DFT results

## Ca₂SrAl₂As₄ (calcium strontium aluminum arsenide) in C2/m, shear strain of +6.75% between the [001] and [010] directions
HSE06 hybrid DFT results
calculated minimum vertical band gap: 0.647 eV

## Sr2SiO4 in I4/mmm
rigid-ion Morse (force field) results
Hill shear modulus: 54.21 GPa
polycrystalline Young's modulus (Hill): 143.1 GPa
elastic constant C11: 162.1 GPa
elastic constant C12: 103.5 GPa
elastic constant C13: 116.3 GPa
elastic constant C33: 210.8 GPa

## Sn₃STe₂ in Cm
r2SCAN meta-GGA results
remark: doubtful: two programs disagree under PBEsol
average nearest-neighbor distance: 2.874 Å

## Hf-Ta-Mn-Fe compound Hf₄Ta₄MnFe₇ in P4̄3m
OFR2 results
density of states N(E) averaged over approximately EF ± 0.4 eV: 0.591 states/eV per atom
electron spin polarization in an energy window around EF: 58.91 %
largest atomic spin magnetic moment: 0.862 μ_B

## CrGaB2O6 in R-3, +2.25% uniaxial strain along [0001], other dimensions held
rSCAN results
largest atomic spin magnetic moment: 2.748 μ_B

## Nb-Ni compound Nb₂Ni in Fmmm
TM results
mean atomic volume: 15.2 Å3/atom

## Ga₇N₃As₃Sb in Imm2, uniaxial strain ∥ [100]: -1%
SOGGA11 results
mean atomic volume: 17.9 Å3/atom

## NpIr₂Ge₂ (neptunium iridium germanide) in I4/mmm
DFT-LDA results
density of states N(E) averaged over approximately EF ± 0.2 eV: 2.139 states/eV per atom
electron spin polarization in an energy window around EF: 81.38 %
largest atomic spin magnetic moment: 3.517 μ_B

## Ti-Mo compound Ti₄Mo₃ in Cm, -1% isotropic strain within the (010) plane
DFT (PBEsol) results
mean atomic volume: 15.5 Å3/atom

## Y-Hf-Ni compound YHfNi₂ in P4/mmm
SOGGA results
formation energy from the elements: -0.40 eV atom⁻¹

## Pd-Cu compound PdCu₄ in P4₂/m, +2.4% isotropic strain within the (001) plane
r2SCAN meta-GGA results
mean atomic volume: 12.4 Å3/atom
experiment: unstrained PdCu4 (P42/m): volume = 12.44 Å³/atom (diffraction)

## C₂₆H₁₀N₄S₄ in P1̄
vdW-DF2 results
calculated minimum vertical band gap: 0.472 eV

## CsZn₄P₂As in P4/mmm
B3LYP results
calculated VBM–CBM gap: 1.19 eV

## AuGa2PSe2 in I-4m2
r2SCAN meta-GGA results
remark: doubtful: the gap is so narrow that the bands may be crossed or inverted
calculated minimum vertical band gap: 0.031 eV

## Rb₂SrZn₂S₄ (rubidium strontium zinc sulfide) in C2/m
DFT (PBEsol) results
mean atomic volume: 25.7 Å3/atom

## Au-Cu-Ni compound AuCu₄Ni₂ in P1̄
EAM (force field) results
lowest Γ-point phonon frequency excluding acoustic modes (imaginary reported as negative): 102.7 cm^-1